First-principles data

When WMoS₂Se₂ in Pm (+3% (001) biaxial strain) is calculated with GFN1-xTB (tight binding) (remark: doubtful: it relaxed to a cell whose proportions differ from the given one's by over 8%), the volume is 19 Å³ per atom.

When Li₂Sr₂CTe in Pmn2₁ (uniaxially strained by +0.8% along [100]) is calculated with PET-OMat-S (machine-learned potential), the volume is 23 Å³ per atom.

We ran DFT (PBEsol) on In₃As₂Sb in P3m1 and found that its volume is 30 Å³ per atom.

We ran DFT (PBEsol) on Sr2GaNbN4 in P4mm and found that its volume is 15 Å³ per atom.

When InGaPSb in P3m1 (+2.4% biaxial strain in the (0001) plane) is calculated with DFT-LDA, the volume is 27 Å³ per atom.

In experiments on Ta2Ni (I4/mcm), the volume is 15.55 Å³/atom (diffraction). When CuAl2-type Ta₂Ni is calculated with DFT (PBEsol), the volume is 15 Å³ per atom.

When monoclinic InSe in C2/m is calculated with DFT-LDA, the volume is 25 Å³ per atom.

Measurements on unstrained Si3N4 (P31c) find a volume of 10.49 Å³/atom (diffraction). When α-Si₃N₄ in P31c (-0.5% (112̄0) biaxial strain) is calculated with GFN1-xTB (tight binding), the volume is 11 Å³ per atom.